Calculated properties

Formula	Symmetry	Case	Method	Remark	Result	experiment
Y3Pd3Ag2	P63/mcm	(10-11) surface, 4.4 Å film	DFT (r2SCAN)	-	near-Fermi-level density of states (DOS, window half-width ≈ 0.2 eV) 0.551 states/eV per atom	-
LaAsP	P21/c	(001) face, slab thickness = 10.1 Å	DFT (r2SCAN)	-	ionization potential 3.41 eV	-
K2AgAuZrS4	C222	-	DFT-PBEsol	-	unit cell dimension a 5.872 Å; unit-cell parameter b 12.95 Å; unit-cell parameter c 5.954 Å; ρ_calc 4.422 g/cm³; ⟨dNN⟩ 2.659 Å; average bond length from Ag to its 4 closest atoms 2.547 Å	-
Ta2W3	P4/mmm	(101) surface, 12.5 Å film	optB88-vdW	-	near-Fermi-level density of states (DOS, window half-width ≈ 0.2 eV) 0.787 states/eV per atom	-
Cs3KIn6	I-4m2	-	r²SCANh+SOC	doubtful: it includes the strain energy of another functional's geometry	energy of mixing ΔE_mix (reference states: Cs2In3 and K2In3, both in space group I4/mmm) -3.299 meV per atom	-
intermetallic Mn2AlZn	P4/mmm	-	hybrid DFT (HSE06)	-	magnetic moment per atom 1.99 μ_B/atom	-
Zr2PS2	R-3m	freestanding sheet, number of layers: 2	DFT (LDA)	-	near-Fermi-level density of states (DOS, window half-width ≈ 0.2 eV) 0.397 states/eV per atom	-
intermetallic Pd4NiIn5	P4/mmm	-	PET-OMat-S (machine-learned potential)	-	GH 31.24 GPa; Hill Young's modulus EH 85.29 GPa; elastic constant C11 128.5 GPa; elastic constant C12 90.91 GPa; elastic constant C13 95.91 GPa; elastic constant C33 127.0 GPa	-
AuSn2Sb (gold tin antimonide)	R3m	neutral point defect Va_{Sn} (site 1 of 2), 28 atoms per supercell	MS-B86bl	-	near-Fermi-level density of states (DOS, window half-width ≈ 0.4 eV) 0.483 states/eV per atom	-
Fe3AlSi2 (iron aluminum silicide)	P4/mmm	(110) face, slab thickness = 3.9 Å	HSE12s	-	calculated E_gap 0.00 eV	-
MgCd6Te7 (magnesium cadmium telluride)	Cm	point defect Zn_{Cd} (site 3 of 3), substitution level 1/12	DFT-PBEsol	doubtful: it relaxed to a cell whose proportions differ from the given one's by over 8%	substitution energy 0.03 eV	-
Mn2GeI6	P-31m	freestanding sheet, layer number N = 1	r²SCAN+rVV10	not the ground state	conduction band minimum below the vacuum level 3.47 eV	-
intermetallic Au2Cu3InSn6	P-3m1	(10-10) face, slab thickness = 3.7 Å	HSE12	doubtful	near-Fermi-level density of states (DOS, window half-width ≈ 0.2 eV) 0.320 states/eV per atom	-
SrZnO2	P3121	(10-10) surface, 6.5 Å film	HISS	-	calculated E_gap 4.03 eV	SrZnO2 (Pnma): band gap = 3.95 eV (nanostructure, optical absorption edge)
CdZn2HgSTe3	Amm2	-	DFT (r2SCAN)	-	directionally averaged hole effective mass (harmonic mean) 0.172 m₀; energy of mixing ΔE_mix (reference states: CdHg3STe3 and CdZn3STe3, both in space group Amm2) 12.22 meV per atom	-
chalcopyrite GaAlAs2	I-42d	-	HISS+SOC	-	calculated E_gap 2.23 eV	-
RbKMgH4 (rubidium potassium magnesium hydride)	I4mm	(100) face, slab thickness = 10.1 Å	sX-LDA	-	ionization potential 3.98 eV	-
trirutile nickel tantalate	-	point defect Mg_{Ta}, substitution level 1/8	hybrid DFT (HSE06)	-	calculated widest band gap in the vicinity of the Fermi level 1.537 eV; calculated occupied-unoccupied gap 1.537 eV; total spin moment per cell 5 Bohr magnetons; max. atomic spin moment ms 1.746 Bohr magnetons	-
V2Mo13	P-1	(010) surface, 12.7 Å film	r²SCAN+SOC	-	near-Fermi-level density of states (DOS, window half-width ≈ 0.2 eV) 0.686 states/eV per atom	-
anti-CdI2-type dititanium oxide	P-3m1	point defect P_{O}, substitution level 1/9	BLYP	doubtful: it includes the strain energy of another functional's geometry	substitution energy 4.95 eV	-
Cu2CdSiSe4	Pmn21	O substituting for Se (site 2 of 3), 1 in 16	r²SCAN+D3(BJ)	doubtful: it includes the strain energy of another functional's geometry	substitution energy -1.40 eV	-
WRu3	I4/mmm	-	DFT (r2SCAN)	-	near-Fermi-level density of states (DOS, window half-width ≈ 0.2 eV) 0.801 states/eV per atom	-
intermetallic IrCo3Ni	R3m	(11-20) face, slab thickness = 7.7 Å	DFT-PBEsol	-	WF 4.62 eV	-
Ti2RuB2	P4/mbm	(100) surface, 11.6 Å film	hybrid DFT (HSE06)	doubtful: it includes the strain energy of another functional's geometry	surface energy σ 3.98 J m-2	-
YGeS	I4/mmm	-	DFT (r2SCAN)	-	near-Fermi-level density of states (DOS, window half-width ≈ 0.4 eV) 0.336 states/eV per atom	-
InGa3Te3Se	P3m1	point defect As_{Se}, substitution level 1/4	rev-vdW-DF2	doubtful	substitution energy 1.22 eV	-
intermetallic Pd8Sn	I4/mmm	(110) face, slab thickness = 17.6 Å	vdW-DF-C09	-	WF 5.03 eV	-
intermetallic Nb3Rh	Pm-3n	point defect W_{Nb}, substitution level 1/24	DFT (r2SCAN)	-	unit cell dimension a 5.141 Å; ⟨d⟩ from the doped site to its 14 NNs 2.970 Å; ΔV_atom/V_atom -0.466 %	-
stannite CuZn2InS4	I-42m	(100) face, slab thickness = 13.6 Å	DFT-PBEsol	-	ionization potential 5.11 eV	-
intermetallic AuAg4Sn	-	(010) surface slab, roughly 9 angstroms thick, using the ordered phase's crystallographic axes, outermost tin atoms replaced by antimony	DFT-PBEsol	-	WF 4.50 eV	-
MgAl2Se2S2	C2	-	SCAN	-	electron band mass 0.25 m₀	-
Ag2AuGaF6 (silver gold gallium fluoride)	C2/m	-	DFT (r2SCAN)	-	electron band mass 0.94 m₀	-